DFT results

- cubic Y3Th5Ru8 [Pm-3m]: r²SCAN+rVV10 atomic volume 21 Å³/atom
- tetragonal TbScH4 [P4/mmm]: r2SCAN meta-GGA atomic volume 10 Å³/atom
- Pb2PdBr6 [P21/c]: r²SCAN+rVV10 atomic volume 29 Å³/atom
- LiMg2MnH6 [Fm-3m]: r2SCAN meta-GGA atomic volume 7 Å³/atom
- tetragonal BaScSi [P4/nmm]: r²SCAN+rVV10 atomic volume 29 Å³/atom
- orthorhombic CsLuCdTe3 [Cmcm]: r²SCAN+rVV10 atomic volume 36 Å³/atom; vs observed: volume = 36.40 Å³/atom (293 K, diffraction)
- trigonal Hf3Si2N6 [P-3m1]: r2SCAN meta-GGA atomic volume 12 Å³/atom
- rhombohedral Sr3InRhO6 [R-3c]: r2SCAN meta-GGA atomic volume 14 Å³/atom
- cubic TaReO6 [Fm-3m]: r2SCAN meta-GGA atomic volume 14 Å³/atom
- rhombohedral PbSnTe2 [R-3m]: r²SCAN+rVV10 atomic volume 33 Å³/atom
- hexagonal ThRhSn [P-62m]: r2SCAN meta-GGA atomic volume 23 Å³/atom
- cubic BaLu2O4 [Fd-3m]: r2SCAN meta-GGA atomic volume 17 Å³/atom
- orthorhombic TlCuBeSe2 [Cmme]: r2SCAN meta-GGA atomic volume 21 Å³/atom
- L12-ordered CuAu3: DFT (PBE) atomic volume 17 Å³/atom; vs observed: volume = 15.58 Å³/atom (diffraction)
- orthorhombic ScZrF7 [Cmmm]: r2SCAN meta-GGA atomic volume 14 Å³/atom
- Mg2(PO4)(OH) [Pnma]: r2SCAN meta-GGA atomic volume 10 Å³/atom